CoNi3Al4 [Pmmm, no. 47] (-1% biaxial strain in the (100) plane) was studied in GGA-PBEsol, where its electronic density of states near the Fermi level (within about 0.2 eV) equals 0.521 states/eV per atom, its energy relative to the unstrained structure equals 1.176 meV/atom and its average of the two in-plane principal stresses (tension taken as positive) equals -1.469 GPa.

Within PET-MAD-S 1.6 (machine-learned potential), Sc4IrAg2Zn [R-3m, no. 166] (at 12 GPa) is found to have a cell volume per atom of 16.8 Å3/atom.

Cu2ZnSnS4 [I-4, no. 82] was studied in HSE, where its cell volume per atom equals 20.2 Å3/atom. Experiment gives it a volume of 20.02 Å³/atom (293 K, diffraction).

Within BEEF-vdW, Nb2AlN [P6_3/mmc, no. 194] (-1.2% biaxial strain in the (10-10) plane) is found to have a calculated band-gap energy of 0.00 eV.

Within r²SCAN, Cd2SeTe [P4/nmm, no. 129] (-1.5% uniaxial strain along [100]) is found to have a c lattice constant of 11.86 Å, a calculated density of 6.992 g/cm³, an average nearest-neighbour interatomic distance of 2.831 Å, a minimum first-shell distance around Cd of 2.774 Å, a longest Cd–neighbour distance in the first coordination sphere of 3.242 Å and a strain averaged over the two transverse directions of 0.495 %.

Within HSE, Cu2HgSiS2Se2 [Fmm2] is found to have a calculated band-gap energy of 1.38 eV.

C20H28O4 [P-1, no. 2] was studied in r2SCAN+D4 (remark: doubtful: it includes the strain energy of another functional's geometry), where its formation energy from the elements equals -0.19 eV per atom.

Within LDA, Hf6CrSn2 [P-62m, no. 189] (+3.6% biaxial strain in the (10-10) plane) is found to have a R(589 nm) of 49.10 %, a refractive index n (λ = 589 nm) of 3.226, a k at 589 nm of 2.737, a refractive index n (λ = 193 nm) of 1.703 and a k at 193 nm of 2.174.

Within r²SCAN, Ge3Se4 [C2/m] (+1.6% biaxial strain in the (010) plane) is found to have an electronic density of states near the Fermi level (within about 0.2 eV) of 0.346 states/eV per atom, an energy relative to the unstrained structure of 3.165 meV/atom and an average of the two in-plane principal stresses (tension taken as positive) of 1.450 GPa.

BaPtO3 [P6_3/mmc, no. 194] was studied in WC (remark: doubtful), where its hole conductivity effective mass (directional harmonic mean) equals 1.913 m0.

LuNi5 [P6/mmm, no. 191] (+3% uniaxial strain along [0001]) was studied in HSE (remark: doubtful), where its cell volume per atom equals 13.6 Å3/atom. Measurements on unstrained LuNi5 (P6/mmm) find a volume of 13.39 Å³/atom (diffraction).

KBiCl6 [R-3m, no. 166] was studied in r²SCAN, where its CBM effective mass equals 0.55 m0.

Within r2SCAN+D3(BJ), C12H24N2S2 [P-1, no. 2] is found to have a CBM effective mass of 3.52 m0.

Hf4Te5S [C2/m, no. 12] was studied in PET-MAD-S 1.6 (machine-learned potential), where its Hill shear modulus equals 34.61 GPa, its aggregate Young's modulus Y (VRH) equals 84.86 GPa, its polycrystalline Poisson's ratio ν (Hill average) equals 0.226, its polycrystalline longitudinal sound velocity equals 3.343 km s⁻¹, its polycrystalline transverse sound velocity equals 1.989 km s⁻¹ and its Debye temperature ΘD from the average sound velocity equals 220.5 K.

Within LDA, HfTi2O6 [C2/m] is found to have a calculated minimum direct band gap of 3.057 eV.

IrSn2 [Fm-3m, no. 225] was studied in GGA-PBEsol, where its electronic density of states near the Fermi level (within about 0.2 eV) equals 0.448 states/eV per atom and its average band velocity magnitude at EF equals 7.419 10⁵ m/s.

Within GGA-PBEsol, FrHgCu2S2 [C2/m] is found to have an electronic density of states near the Fermi level (within about 0.2 eV) of 0.571 states/eV per atom, a Hill shear modulus of 8.98 GPa, an aggregate Young's modulus Y (VRH) of 23.73 GPa, a polycrystalline Poisson's ratio ν (Hill average) of 0.321, a polycrystalline longitudinal sound velocity of 2.371 km s⁻¹ and a polycrystalline transverse sound velocity of 1.217 km s⁻¹.

Within LDA, ZnIn4P4Se [R3m] (+1.6% biaxial strain in the (0001) plane) is found to have a CBM effective mass of 0.04 m0.

SrNb6O16 [Amm2, no. 38] was studied in HSE, where its cell volume per atom equals 12.8 Å3/atom.

InGa2BN4 [P-4m2, no. 115] was studied in GGA-PBEsol, where its CBM effective mass equals 0.19 m0.

Within MACE-MPA-0 (machine-learned potential), AgAu5Cu [Imm2, no. 44] is found to have a cell volume per atom of 17.3 Å3/atom.

Within GGA-PBEsol, MgCu4P2 [R-3m] (+2% uniaxial strain along [11-20], other dimensions held) is found to have an electronic density of states near the Fermi level (within about 0.2 eV) of 0.150 states/eV per atom, an energy relative to the unstrained structure of 2.947 meV/atom and an applied uniaxial stress (σ > 0 for tension) of 3.624 GPa.

ScTaO4 [Cmmm] was studied in SevenNet-0 (machine-learned potential) (remark: without LO-TO splitting), where its maximum zone-center phonon frequency (no LO-TO splitting) equals 764 cm⁻¹.

Within r²SCAN, UAuSb2 [P4/nmm] (+1% biaxial strain in the (001) plane) is found to have a net magnetization of 0.02 Bohr magnetons per atom. When unstrained UAuSb2 (P4/nmm) is measured, the saturation moment per atom is 0.2 μB (1.9 K, spontaneous magnetization).